Simulation summary

According to r2SCAN, Ti2NbB6 [P6/mmm] has a shear modulus of 254 GPa, a Young's modulus of 581 GPa, a Poisson ratio of 0.15, a density of 5.34 g/cm³, a hydrostatic bulk modulus of 272 GPa and a universal anisotropy index of 0.14. At the r2SCAN level, Mg3Hf2TiN6 [C2/m] shows a bulk modulus of 201 GPa. At the r²SCAN+rVV10 level, RaCl4 [C2/m] shows an electron density of states mass of 10 m_e, an effective density of conduction states at 300 K of 8.3e+20 per cm³, a distance to the next conduction band of 3.16 eV, a hole mass of 1.9 m_e, a hole density of states mass of 6.2 m_e and an effective density of valence states at 300 K of 3.9e+20 per cm³. At the r2SCAN level, Sr7Au5 [C2/m] shows a shear modulus of 12.4 GPa, a Young's modulus of 32.7 GPa, a Poisson ratio of 0.32, a density of 6.32 g/cm³, a hydrostatic bulk modulus of 30.1 GPa and a universal anisotropy index of 0.36. At the r2SCAN level, Hf3Fe2Pd [P4/mmm] shows a states at the Fermi level of 0.50 per eV per atom. According to r²SCAN+rVV10, C8H14INO2Si [P21] has a hole mass (along b) of 1.4 m_e. According to r²SCAN+U+rVV10, BaMnSn2Br8 [P-1] has a hole density of states mass of 4.7 m_e, an effective density of valence states at 300 K of 2.5e+20 per cm³ and a distance to the next valence band of its spin of 0.03 eV. At the r2SCAN level, Y5Cu2Al [I4/mcm] shows a field gradient Vzz (Cu) of -3.40 ×10²¹ V/m², a field gradient's asymmetry (Cu) of 0.52, a quadrupole coupling size (Cu) of 18.1 MHz, a highest NQR line (Cu) of 9.44 MHz, a field gradient Vzz (Al) of -0.67 ×10²¹ V/m² and a field gradient's asymmetry (Al) of 0.00. According to r²SCAN+rVV10, GaOF [Pmmn] has an elastic constant (C11) of 298 GPa, an elastic constant (C12) of 113 GPa, an elastic constant (C13) of 31.5 GPa, an elastic constant (C22) of 255 GPa, an elastic constant (C23) of 24.8 GPa and an elastic constant (C33) of 61.1 GPa. According to r²SCAN+U+rVV10 shifted to the HSE06 gap, Tl2CrCl5 [P4/mmm] has a calculated onset above band gap of 0.68 eV, an onset of direct absorption at 10 per μm of 3.86 eV, a direct absorption at 589 nm of 0.00 per μm and an efficiency of an ideal solar cell 0.5 μm thick by direct absorption of 2.9 %. According to r²SCAN+rVV10, Ba2SiSe2S2 [P21/m] has a shear modulus of 19.2 GPa, a Young's modulus of 48.7 GPa, a Poisson ratio of 0.27, a density of 4.39 g/cm³, a hydrostatic bulk modulus of 34.3 GPa and a universal anisotropy index of 0.84. According to r2SCAN, Fe3Al [P4/mmm] has a log moment slope with log volume of 0.68 and a hydrostatic bulk modulus of 151 GPa. In experiments on Fe3Al (Fm-3m), the bulk modulus is 144 GPa (single crystal, single-crystal elastic constants). At the r²SCAN+U level, K3ZnFe2F9 [C2] shows a field gradient Vzz (Zn) of -0.72 ×10²¹ V/m², a field gradient's asymmetry (Zn) of 0.17, a quadrupole coupling size (Zn) of 2.13 MHz, a highest NQR line (Zn) of 0.634 MHz, a field gradient Vzz (Fe) of 18.4 ×10²¹ V/m² and a field gradient's asymmetry (Fe) of 0.04. According to r²SCAN+rVV10 shifted to the HSE06 gap, C16H8Ag2F6N2O4 [C2/c] has a refractive index at 589 nm (at 30° from c) of 1.71, a refractive index at 589 nm (at 11° from a) of 2.07 and a refractive index at 589 nm (along b) of 2.17. At the r2SCAN level, Ti2VMn5B2 [P4/mbm] shows a mean Bader basin volume (Ti) of 9.8 Å³, a mean Bader basin volume (V) of 11.3 Å³, a mean Bader basin volume (Mn) of 12.7 Å³ and a mean Bader basin volume (B) of 9.9 Å³. According to r²SCAN+rVV10, Na2Cr2TiTe6 [C2/m] has a plasma frequency of 0.54 eV, a rms Fermi velocity of 1.93 ×10⁵ m/s, a resistivity times mean free path of 444 ×10⁻¹⁶ Ω m², a lowest plasma frequency of 0.08 eV, a highest plasma frequency of 0.67 eV and a resistivity times mean free path along best axis of 300 ×10⁻¹⁶ Ω m².